ZnV2Se4 (space group I41/amd) / DFT-r2SCAN / volume per atom: 21.1 Å³ per atom
monoclinic Mg6Ag5Zn (space group P2/m) / DFT-r2SCAN / volume per atom: 17.9 Å³ per atom
tetragonal Cu4AuZn4 (space group I4/mmm) / DFT-r2SCAN / volume per atom: 13.1 Å³ per atom
orthorhombic tin monosulfide (space group Fddd) / r²SCAN+rVV10 / volume per atom: 24.7 Å³ per atom [lab value: SnS (Pnma): volume = 24.31 Å³/atom (diffraction)]
orthorhombic TiVMn (space group Amm2) / DFT-r2SCAN / volume per atom: 14.2 Å³ per atom
monoclinic HfTiNb (space group C2/m) / DFT-r2SCAN / volume per atom: 19.3 Å³ per atom
tetragonal MnGaGe (space group I4/mmm) / DFT-r2SCAN / volume per atom: 15.8 Å³ per atom
monoclinic Au4AlGe (space group C2/c) / DFT-r2SCAN / volume per atom: 18.0 Å³ per atom
monoclinic Na2BePH (space group P2_1/m) / DFT-r2SCAN / volume per atom: 16.4 Å³ per atom
rhombohedral NaSr2InCl6 (space group R3) / r²SCAN+rVV10 / volume per atom: 30.7 Å³ per atom
monoclinic ordered BaPt3Sb0.5P0.5 (space group C2/m) / DFT-r2SCAN / volume per atom: 22.2 Å³ per atom
V3Zn2N (space group P4132) / DFT-r2SCAN / volume per atom: 11.6 Å³ per atom